{"formula": "AlGa3InN5", "sg": "R3m", "xc": "PET-OMat-S (machine-learned potential)", "Debye temperature from elastic wave velocities [K]": 580.9}
{"formula": "SnGe3TeSe3", "sg": "Pm", "case": "+0.8% isotropic strain within the (001) plane", "xc": "LDA", "V/N [Å3/atom]": 24.3}
{"formula": "Y4P2O3", "sg": "P-6m2", "xc": "MACE-MPA-0 (machine-learned potential)", "remark": "without LO-TO splitting", "highest optical phonon frequency at Γ [1/cm]": 533}
{"formula": "isoferroplatinum (FePt3)", "xc": "optB86b-vdW", "remark": "not the ground state", "DOS within ~0.2 eV of EF [states/eV per atom]": 1.188, "Fermi velocity averaged over the Fermi surface [10⁵ m/s]": 3.063, "near-EF spin polarization [%]": -38.15, "G_Hill [GPa]": 83.01, "Hill Young's modulus EH [GPa]": 223.3, "elastic stiffness coefficient c11 [GPa]": 318.9}
{"formula": "Y2Sc5InN8", "sg": "P4/mmm", "xc": "PET-MAD-S 1.6 (machine-learned potential)", "elastic stiffness coefficient c44 [GPa]": 137.1, "Hill-averaged Poisson ratio": 0.196, "polycrystalline longitudinal elastic wave velocity vl [km s⁻¹]": 8.227, "S-wave velocity of the polycrystalline material [km s⁻¹]": 5.059, "Debye temperature from elastic wave velocities [K]": 718.2}
{"formula": "iron monoantimonide", "sg": "Cmcm", "xc": "GGA-PBEsol", "DOS within ~0.4 eV of EF [states/eV per atom]": 0.836, "max. atomic spin moment ms [μ_B]": 1.442}
{"formula": "Zn2Na2CSe", "sg": "P4mm", "xc": "GGA-PBEsol", "elastic stiffness coefficient c13 [GPa]": -0.82, "elastic stiffness coefficient c33 [GPa]": 34.51, "elastic stiffness coefficient c44 [GPa]": 12.06, "Hill-averaged Poisson ratio": 0.199, "polycrystalline longitudinal elastic wave velocity vl [km s⁻¹]": 3.644, "S-wave velocity of the polycrystalline material [km s⁻¹]": 2.234}
{"formula": "purple plague (Al2Au)", "sg": "Fm-3m", "xc": "GGA-PBE", "V/N [Å3/atom]": 18.6, "experimental value": "volume 18.00 Å³/atom (diffraction)"}